Calculated properties

According to r2SCAN, a C-for-P substitution (CP) in Ba$_{2}$ScP$_{2}$ (barium scandium phosphide) (space group C2/c) (1 in 12) has a lattice constant a of 9.661 Å, a length of lattice vector b of 12.90 Å, a length of lattice vector c of 6.558 Å, an average bond length at the dopant site (2 nearest neighbors) of 2.157 Å and a change in average atomic volume of -1.941 %.
At the SCAN+rVV10 level, a thin film exposing the (001) face of Fe-Zn compound Fe$_{4}$Zn$_{3}$ (about 10 Å thick ({100} on the underlying cubic axes), with Ag for the outermost Zn) shows a density of states N(E) averaged over approximately E$_{F}$ ± 0.2 eV of 0.640 states/eV per atom, an electron spin polarization in an energy window around E$_{F}$ of -53.58 % and a largest local spin magnetic moment μ$_{spin}$ of 2.818 Bohr magnetons.
According to rSCAN, hexagonal La$_{2}$O$_{3}$ (space group P-3m1) (remark: doubtful: it includes the strain energy of another functional's geometry) has a formation energy from the elements of -3.76 eV atom⁻¹. Experimentally, it has a formation enthalpy of -1790 kJ/mol, or -3.72 eV/atom (298 K, thermochemical tables).
At the PET-OMat-S (machine-learned potential) level, cubic Al$_{3}$Ti shows a V/N of 15.8 A^3/atom.
At the LDA level, ordered Si$_{0.5}$Ge$_{0.5}$S$_{2}$ (space group P2$_{1}$) shows a CBM effective mass of 0.79 mₑ.
At the r2SCAN level, the (11-20) surface of HgPbO3 (space group R-3) (8.7 Å film) shows a surface energy γ of 0.79 J/m².
At the HSE06 level, the V-Pt compound VPt$_{3}$ (space group P6$_{3}$/mmc) shows a total magnetic moment per atom of 0.27 μ_B/atom. Experiment gives VPt3 (Cu3Au type, Pm-3m) a saturation moment per atom of 0.0253 μB (atomically ordered).
At the HSE06 level, the (110) face of Mg-Zr-Rh compound MgZr$_{2}$Rh (space group P4mm) (4.6 Å film) (remark: doubtful) shows a density of states N(E) averaged over approximately E$_{F}$ ± 0.2 eV of 0.555 states/eV per atom.